r2SCAN predicts that Cu2HgSnS4 (I-42m) has a lattice constant a of 5.589 Å, a lattice constant c of 10.93 Å, a density of 5.590 g/cm³, a mean distance to the nearest neighbour of 2.358 Å, a shortest distance from S to its first shell of neighbours of 2.308 Å and a longest distance from S to its first shell of neighbours of 2.573 Å. When it is measured, a = 5.577 Å (powder X-ray diffraction) and the density is 5.66 g/cm³ (tetragonal, X-ray density). MACE-MPA-0+D3(BJ) (machine-learned potential) gives Na2SrCaMg2Si2N6 (C2) (remark: without LO-TO splitting) a highest zone-center phonon of 846 cm-1. r2SCAN predicts that In4GaN5 (I-4) (+1.2% biaxial strain in the (001) plane) has a strain normal to the (001) plane of -1.571 %. HSE06 gives orthorhombic palladium platinum silicide (PdPtSi$_2$) (Pmc2$_1$) a bulk modulus of 181 GPa. r2SCAN predicts that hexagonal Nb-Cr-Fe compound Nb$_2$CrFe$_3$ (P6$_3$/mmc) (+1.2% uniaxial strain along [0001]) (remark: doubtful) has a density of states within about 0.4 eV of the Fermi level of 0.967 states/eV per atom, a spin polarisation near the Fermi level of -0.43 %, a largest spin moment on one atom of 2.476 μB, an energy relative to the unstrained cell of 1.506 meV/atom and a uniaxial stress, positive in tension of 2.884 GPa. HSE06 gives trigonal HgCd$_5$S$_5$Te (P3m1) (at 2 GPa) a computed band gap of 0.43 eV. HSE06+D3 gives monoclinic C$_{14}$H$_{24}$Pb$_2$ (C2/m) a density of 2.263 g/cm³, a mean distance to the nearest neighbour of 1.148 Å, a lattice constant a of 14.63 Å, a lattice constant b of 10.99 Å, a lattice constant c of 5.826 Å and a β of the conventional cell of 108.1 °. HSE06 gives monoclinic magnesium mercury zinc sulfide (Mg$_2$HgZnS$_4$) (Cm) a computed smallest direct gap of 2.428 eV and a median energy of the optical transitions of 7.474 eV. r2SCAN gives rhombohedral CeNF (R$\bar{3}$m) (+3.6% shear strain between [1-100] and [0001]) a computed smallest direct gap of 1.158 eV. r2SCAN predicts that hexagonal hafnium germanide (Hf$_5$Ge$_3$) (P6$_3$/mcm) (-1% biaxial strain in the (0001) plane) has a volume of 18.6 Å³/atom. HSE06 predicts that V2RuIrRh8 (C2/m) (+3.6% shear strain between [100] and [010]) has a density of states within about 0.4 eV of the Fermi level of 0.615 states/eV per atom. PBEsol gives orthorhombic cesium potassium palladium hydride (Cs$_3$KPd$_2$H$_4$) (Amm2) (remark: without LO-TO splitting) a highest zone-center phonon of 1729 cm-1. r2SCAN predicts that orthorhombic Ru-Pt-Co-Cu compound Ru$_2$Pt$_4$CoCu (C222) has a density of states within about 0.2 eV of the Fermi level of 0.897 states/eV per atom, a spin polarisation near the Fermi level of 6.69 % and a largest spin moment on one atom of 2.060 μB. HSE06 predicts that orthorhombic ZnGeP$_2$ (zinc germanium phosphide) (Pmn2$_1$) has a density of 4.100 g/cm³ and a mean distance to the nearest neighbour of 2.298 Å. Measurements on ZnGeP2 (chalcopyrite, I-42d) find a density of 4.18 g/cm³ (298 K, X-ray). HISS gives tetragonal Fe$_3$B (triiron boride) (I$\bar{4}$2m) (-2.4% biaxial strain in the (100) plane) a density of states within about 0.4 eV of the Fermi level of 0.245 states/eV per atom, a spin polarisation near the Fermi level of -24.97 % and a largest spin moment on one atom of 2.953 μB. PBEsol predicts that MgCd2Zn2O5 (I-4m2) has a computed band gap of 0.36 eV. r2SCAN+rVV10 predicts that C2N2Te (Cmce) has a computed band gap of 3.45 eV. PBEsol gives orthorhombic copper silver aluminum telluride (CuAgAl$_2$Te$_4$) (Aem2) (remark: doubtful: the gap is so narrow that the bands may be inverted) an electron effective mass of 0.09 m_e. r2SCAN predicts that hexagonal In$_2$CN$_2$O$_2$ (P6$_3$/mmc) has a bulk modulus of 148 GPa. r2SCAN gives rhombohedral potassium indium scandium iodide (K$_2$InScI$_6$) (R3) a formation energy of -1.48 eV/atom. PET-OMAD-S (machine-learned potential) gives monoclinic Ta$_2$O$_5$ (tantalum pentoxide) (C2/m) (at 12 GPa) a volume of 12.7 Å³/atom. Experimentally, Ta2O5 (Pmmm) at ambient pressure has a volume of 12.73 Å³/atom (diffraction). r2SCAN predicts that monoclinic copper tin zinc oxide (Cu$_2$SnZnO$_4$) (P2/m) (at 16 GPa) has a density of 6.889 g/cm³, a mean distance to the nearest neighbour of 1.862 Å and a mean distance from the Cu site to its 6 nearest neighbours of 2.603 Å. r2SCAN gives orthorhombic La-Rh-Pd-Sn compound La$_2$Rh$_2$PdSn$_3$ (Amm2) (+1% biaxial strain in the (001) plane) a longest distance from La to its first shell of neighbours of 3.595 Å and a strain normal to the (001) plane of -1.162 %. PBEsol predicts that cubic magnesium manganese fluoride (MgMnF$_6$) (Fm$\bar{3}$m) (spins up-down-up-down) has a mean distance to the nearest neighbour of 1.823 Å.